First-principles data

* LaYNi₂C₄ (Pmm2), 1 + 1 superlattice: PBE crystal density 6.198 g/cc, average nearest-neighbor distance 1.856 angstrom, cell length a 3.806 angstrom, b 4.547 angstrom, c-axis lattice parameter 6.088 angstrom, mean nearest-neighbour (NN) distance of lanthanum for a coordination number of 14 2.887 angstrom
* PtPdTe2SeS (Pm), 1 + 1 superlattice: PBE+D3(BJ) crystal density 8.874 g/cc, average nearest-neighbor distance 2.544 angstrom, cell length a 4.812 angstrom, b 3.875 angstrom, c-axis lattice parameter 6.700 angstrom, cell angle beta (conventional cell) 90.10 degrees
* AlGaP₂ (P4̄m2), 2 + 2 superlattice: PBEsol crystal density 3.247 g/cc, average nearest-neighbor distance 2.361 angstrom, cell length a 3.860 angstrom, c-axis lattice parameter 10.89 angstrom, mean nearest-neighbour (NN) distance of aluminum for a coordination number of 4 2.365 angstrom, mean nearest-neighbour (NN) distance of gallium for a coordination number of 4 2.359 angstrom
* MgCdZn₂O₄ (Pm), 1 + 1 superlattice: PBEsol crystal density 5.345 g/cc, average nearest-neighbor distance 1.995 angstrom, cell length a 5.349 angstrom, b 3.317 angstrom, c-axis lattice parameter 5.805 angstrom, cell angle beta (conventional cell) 90.26 degrees
* Li₂BrCl (R3̄m), 4 + 4 superlattice: PBE crystal density 2.824 g/cc, average nearest-neighbor distance 2.663 angstrom, cell length a 3.776 angstrom, c-axis lattice parameter 73.86 angstrom, mean nearest-neighbour (NN) distance of chlorine for a coordination number of 6 2.624 angstrom, mean nearest-neighbour (NN) distance of bromine for a coordination number of 6 2.714 angstrom
* Pb₂Sn₂S₂TeSe (Pm), 1 + 1 superlattice: PBEsol crystal density 7.052 g/cc, average nearest-neighbor distance 2.903 angstrom, cell length a 7.353 angstrom, b 4.253 angstrom, c-axis lattice parameter 7.370 angstrom, cell angle beta (conventional cell) 109.5 degrees
* In₃GaTe₂S₂ (P3m1): r2SCAN+D3(BJ) crystal density 5.122 g/cc, average nearest-neighbor distance 2.631 angstrom, cell length a 4.027 angstrom, c-axis lattice parameter 16.93 angstrom, mean nearest-neighbour (NN) distance of sulfur for a coordination number of 3 2.524 angstrom
* EuSrAu₂As₂ (P3̄m1): PBEsol crystal density 9.304 g/cc, average nearest-neighbor distance 2.796 angstrom, cell length a 4.431 angstrom, c-axis lattice parameter 8.221 angstrom, mean nearest-neighbour (NN) distance of gold for a coordination number of 3 2.559 angstrom
* AlInMnNi (P4mm), 1 + 1 superlattice: PBE crystal density 7.264 g/cc, average nearest-neighbor distance 2.589 angstrom, cell length a 2.919 angstrom, c-axis lattice parameter 6.853 angstrom, mean nearest-neighbour (NN) distance of aluminum for a coordination number of 13 2.717 angstrom, mean nearest-neighbour (NN) distance of indium for a coordination number of 13 2.885 angstrom
* VMoSSeTe₂ (P3m1), 1 + 1 superlattice: PBE+D3(BJ) crystal density 6.816 g/cc, average nearest-neighbor distance 2.528 angstrom, cell length a 3.363 angstrom, c-axis lattice parameter 12.77 angstrom, mean nearest-neighbour (NN) distance of molybdenum for a coordination number of 6 2.572 angstrom, mean nearest-neighbour (NN) distance of vanadium for a coordination number of 6 2.571 angstrom
* MnCrRhCo (P4/mmm), 2 + 2 superlattice: PBEsol crystal density 9.107 g/cc, average nearest-neighbor distance 2.508 angstrom, cell length a 4.107 angstrom, c-axis lattice parameter 11.62 angstrom, mean nearest-neighbour (NN) distance of manganese for a coordination number of 8 2.524 angstrom, mean nearest-neighbour (NN) distance of chromium for a coordination number of 8 2.507 angstrom
* Mn2Fe2Pt2CoNi (Pc), 2 + 2 superlattice: PBEsol crystal density 12.05 g/cc, average nearest-neighbor distance 2.489 angstrom, cell length a 8.344 angstrom, b 5.310 angstrom, c-axis lattice parameter 4.613 angstrom, cell angle beta (conventional cell) 100.5 degrees
* Hf3Zr3C2N2 (Pm), 2 + 2 superlattice: LDA crystal density 10.16 g/cc, average nearest-neighbor distance 2.227 angstrom, cell length a 8.614 angstrom, b 3.241 angstrom, c-axis lattice parameter 10.74 angstrom, cell angle beta (conventional cell) 110.2 degrees
* AgAuYTlO₄ (P3m1), 1 + 1 superlattice: PBEsol crystal density 8.481 g/cc, average nearest-neighbor distance 2.084 angstrom, cell length a 3.482 angstrom, c-axis lattice parameter 12.34 angstrom, mean nearest-neighbour (NN) distance of yttrium for a coordination number of 6 2.256 angstrom, mean nearest-neighbour (NN) distance of thallium for a coordination number of 6 2.295 angstrom
* ScInGaAlO₆ (R3), 1 + 1 superlattice: PBE crystal density 5.436 g/cc, average nearest-neighbor distance 1.964 angstrom, cell length a 5.210 angstrom, c-axis lattice parameter 13.74 angstrom, mean nearest-neighbour (NN) distance of indium for a coordination number of 6 2.203 angstrom, mean nearest-neighbour (NN) distance of scandium for a coordination number of 6 2.130 angstrom
* Ti₄GaSn (P3̄m1), 2 + 2 superlattice: PBEsol crystal density 6.314 g/cc, average nearest-neighbor distance 2.665 angstrom, cell length a 4.592 angstrom, c-axis lattice parameter 10.94 angstrom, mean nearest-neighbour (NN) distance of tin for a coordination number of 11 2.873 angstrom, mean nearest-neighbour (NN) distance of gallium for a coordination number of 11 2.824 angstrom
* ZrTi₂VSi₂Ge₂ (Pmm2), 1 + 1 superlattice: PBEsol crystal density 5.978 g/cc, average nearest-neighbor distance 2.561 angstrom, cell length a 3.637 angstrom, b 4.445 angstrom, c-axis lattice parameter 7.548 angstrom, mean nearest-neighbour (NN) distance of silicon for a coordination number of 12 2.771 angstrom
* Ga₄P₂SbAs (Pm), 2 + 2 superlattice: PBEsol crystal density 4.926 g/cc, average nearest-neighbor distance 2.407 angstrom, cell length a 6.905 angstrom, b 3.991 angstrom, c-axis lattice parameter 13.15 angstrom, cell angle beta (conventional cell) 90.25 degrees
* Zn4S2TeSe (P-4m2), 1 + 1 superlattice: PBE crystal density 4.761 g/cc, average nearest-neighbor distance 2.436 angstrom, cell length a 4.042 angstrom, c-axis lattice parameter 11.36 angstrom, mean nearest-neighbour (NN) distance of selenium for a coordination number of 4 2.478 angstrom, mean nearest-neighbour (NN) distance of tellurium for a coordination number of 4 2.615 angstrom
* Ge4S2TeSe (Pm), 2 + 2 superlattice: rVV10 crystal density 4.633 g/cc, average nearest-neighbor distance 2.532 angstrom, cell length a 4.574 angstrom, b 3.919 angstrom, c-axis lattice parameter 22.44 angstrom, cell angle beta (conventional cell) 90.11 degrees
* ZrBr₂Cl₂ (P1̄), 1 + 1 superlattice: PBE+D3(BJ) crystal density 3.531 g/cc, average nearest-neighbor distance 2.459 angstrom, cell length a 6.374 angstrom, b 6.576 angstrom, c-axis lattice parameter 7.653 angstrom, ⟨d_NN⟩ for Cl 2.419 angstrom
* ZrTiCr₂N₄ (P4/mmm), 2 + 2 superlattice: PBE crystal density 6.144 g/cc, average nearest-neighbor distance 2.101 angstrom, cell length a 3.071 angstrom, c-axis lattice parameter 17.14 angstrom, mean nearest-neighbour (NN) distance of titanium for a coordination number of 6 2.136 angstrom, mean nearest-neighbour (NN) distance of zirconium for a coordination number of 6 2.188 angstrom
* Cr3Si-type triniobium aluminide: PBEsol crystal density 7.481 g/cc, average nearest-neighbor distance 2.645 angstrom, cell length a 5.139 angstrom, mean nearest-neighbour (NN) distance of aluminum for a coordination number of 12 2.873 angstrom [experiment: density 7.3 g/cm³ (A15), a = 5.183 Å]
* PdPtGeSi (Pm), 1 + 1 superlattice: PBEsol crystal density 10.86 g/cc, average nearest-neighbor distance 2.458 angstrom, cell length a 5.682 angstrom, b 3.576 angstrom, c-axis lattice parameter 6.052 angstrom, cell angle beta (conventional cell) 90.13 degrees